Simulation summary

CuCr2Se4 [I41/amd, #141], Ag_Cu defect, substitution level 1/4; GGA-PBE (remark: doubtful: it includes the strain energy of another functional's geometry); substitution energy 0.38 eV
Fe2As [P4/nmm, #129]; revPBE; density of states within about 0.2 eV of the Fermi level 0.969 states/eV per atom; spin polarisation near the Fermi level -74.70 %; largest spin moment on one atom 2.224 μB [measured: ordered moment = 1.28 μB (for Fe, neutron diffraction)]
orthorhombic tridymite (SiO2) [C2221, #20], (110)-oriented surface, slab thickness = 13.1 Å; HSE06@PBE; electron affinity 4.31 eV [measured: SiO2 (amorphous): electron affinity = 0.9 eV (300 K, approximate)]
WMoS3Se [P3m1]; r2SCAN+D3(BJ); lattice constant a 3.199 Å; lattice constant c 12.53 Å
zinc-blende CdSe; DFT-LDA; calculated smallest direct gap 0.559 eV [measured: band gap = 1.7 eV (sphalerite, 300 K, direct)]
ordered In0.5Ga0.5Se0.75Te0.25 [P3m1, #156], In_Te⁰ defect, relative to the pure elements, supercell of 32 atoms; PBE+D3 (remark: doubtful: it includes the strain energy of another functional's geometry); formation energy 1.29 eV
Sc2BiO4Br (101) [P4/mmm, #123], slab thickness = 7.2 Å; GGA-PBE; calculated smallest direct gap 2.994 eV
ordered Ga0.5Al0.5As, (11-20)-oriented film, parent-cubic {110} orientation, with a thickness of about 8 Å; HSE06@PBE; calculated smallest direct gap 2.150 eV